Calculated properties

VPt3Se8 (P-3m1) (+2% uniaxial strain along [1-100]) was studied in DFT (PBE), where its net magnetization equals 0.14 Bohr magnetons per atom.

AgCuAl₆ (#123) (-0.8% biaxial strain in the (001) plane) was studied in DFT (LDA), where its strain along the (001) plane normal equals 0.768 %.

Within DFT (PBEsol), CoCu₃ (#47) (+3% biaxial strain in the (001) plane) (remark: doubtful) is found to have a strain energy of 19.41 meV per atom.

WReS₄ (#187) was studied in MACE-MPA-0 (machine-learned potential) (remark: doubtful: it includes the strain energy of another functional's geometry), where its formation energy from the elements equals -0.57 eV/atom.

Within WC, Zr₄C₃N (#166) (+1.6% biaxial strain in the (10-10) plane) is found to have a calculated band gap of 0.00 eV.

Within hybrid DFT (HSE06), sulvanite-type copper tantalum sulfide (#215) is found to have a calculated band gap of 2.98 eV. As measured, Cu3TaS4 (P-43m) has an optical gap of 2.7 eV (at an unstated temperature, by optical absorption).

Within DFT (PBE), beta-Mn2V2O7 (C2/m) (+1.5% uniaxial strain along [100]) (remark: doubtful: the gap is so narrow that the bands may be inverted) is found to have a harmonic mean of the directional hole effective masses of 0.822 m_e.

CsCl-type NiTi was studied in DFT (PBEsol), where its lattice constant a equals 2.968 Å, its D_calc equals 6.770 g/cc and its average nearest-neighbour interatomic distance equals 2.570 Å. Measurements on it find a = 3.019 Å (CsCl type) and a density of 6.45 g/cm³ (austenite, typical value for wire).

Within MACE-MPA-0 (machine-learned potential), Ba₃ZrNb₂O₉ (#164) is found to have a modulus of rigidity (Hill average) of 72.21 GPa, a Hill Young's modulus E_H of 186.8 GPa, an elastic modulus C11 of 242.4 GPa, an elastic modulus C12 of 99.60 GPa, an elastic modulus C13 of 109.6 GPa and an elastic modulus C33 of 231.8 GPa.

Sc₃In₂AlN₆ (#156) was studied in DFT (PBEsol), where its conduction-band effective mass equals 0.38 m_e.

Ti₃GaN₄ (#221) was studied in PET-OMat-S (machine-learned potential) (remark: without LO-TO splitting), where its maximum zone-center phonon frequency (no LO-TO splitting) equals 547 cm^-1.

ZrTi₃O₈ (#6) (+2% uniaxial strain along [100]) was studied in PET-OMat-S (machine-learned potential), where its V/N equals 18.2 Å³/atom.

CdZnS₂ (#115) was studied in DFT (PBEsol), where its elastic modulus C33 equals 92.83 GPa, its elastic modulus C44 equals 34.29 GPa, its polycrystalline Poisson's ratio ν (Hill average) equals 0.344, its longitudinal wave speed c_L in a polycrystal equals 4.718 km/s, its aggregate shear-wave velocity V_S equals 2.301 km/s and its Debye characteristic temperature from elastic data equals 275.6 K.

TiNb₄CN₄ (#12) (+2% uniaxial strain along [100]) was studied in DFT (LDA), where its N(E) within ~0.2 eV of E_F equals 0.418 states/eV per atom, its strain energy equals 4.505 meV per atom and its stress along the uniaxial loading direction (positive for tension) equals 6.797 GPa.

CaHgOS (#186) (-1.6% biaxial strain in the (0001) plane) was studied in DFT (PBEsol), where its calculated lowest direct band-gap energy E_dir equals 0.709 eV.

Within r2SCAN+rVV10, SnGe3O8 (C2) (on the lattice of SnSi3O8) is found to have a calculated band gap of 3.33 eV.